formula & symmetry & case & theory & remark & result & observed \\
\hline
Pb₄SiGe₃ & Pm & - & GGA-PBEsol & - & average volume per atom 31 Å³ per atom & - \\
indium niobium sulfide (InNbS₄) & R-3m & at 20 GPa & GGA-PBE & doubtful & density of states within about 0.2 eV of the Fermi energy 0.331 states/eV per atom & - \\
VReSTe₃ & P3m1 & at 1 GPa & LDA & - & density of states within about 0.2 eV of the Fermi energy 0.989 states/eV per atom & - \\
sodium iron trifluoride & Cmcm & spins alternating (001) planes & GGA-PBE & - & calculated band gap 0.3 eV & - \\
ZnGa₂S₂Se₂ & C2 & - & SevenNet-l3i5 (machine-learned potential) & - & average volume per atom 23 Å³ per atom & - \\
Pt₃NiGeSi₃ & Pm & - & PET-OMat-S (machine-learned potential) & - & incompressibility 159 GPa & - \\
2H-tungsten disulphide & - & - & SevenNet-l3i5+D3(BJ) (machine-learned potential) & - & average volume per atom 18 Å³ per atom & volume = 17.68 Å³/atom (diffraction) \\
cubic titanium(IV) sulfide & Fd-3m & - & LDA & - & average volume per atom 18 Å³ per atom & TiS2 (C2/m): volume = 39.12 Å³/atom (diffraction) \\
bismuth(III) selenide & - & two-dimensional (2D) nanosheet & LDA (VWN) & - & calculated band gap 0.8 eV & - \\
hafnium titanium vanadium nitride (Hf₂TiVN₄) & Cmmm & -1% biaxial strain in the (001) plane & SCAN & doubtful & average volume per atom 10 Å³ per atom & - \\
hafnium zirconium sulfide (HfZrS₄) & P-3m1 & - & PET-OMat-S+D3(BJ) (machine-learned potential) & - & Hill-averaged shear modulus GH 28.39 GPa; VRH Young's modulus 69.36 GPa; elastic constant C11 131.3 GPa; elastic constant C12 28.93 GPa; elastic constant C13 10.43 GPa; elastic constant C33 53.18 GPa & - \\
calcium bismuth niobium oxide (Ca₂BiNbO₆) & Pmm2 & - & MACE-MPA-0 (machine-learned potential) & - & average volume per atom 17 Å³ per atom & - \\
1T-germanium diselenide & P-3m1 & on the lattice of SnSe2 & optB88-vdW & doubtful & density of states within about 0.2 eV of the Fermi energy 0.378 states/eV per atom & - \\
Mn₂Fe₂CoNi₃ intermetallic & P4mm & - & MEAM (force field) & - & average volume per atom 12 Å³ per atom & - \\
1T-nickel ditelluride & - & -1.5% biaxial strain in the (10-10) plane & PBE+D3(BJ) & without LO-TO splitting & highest phonon wavenumber at q = 0 (without LO–TO splitting) 227 cm⁻¹ & - \\
chromium sulfur bromide & Pmmn & - & LDA & - & average volume per atom 21 Å³ per atom & - \\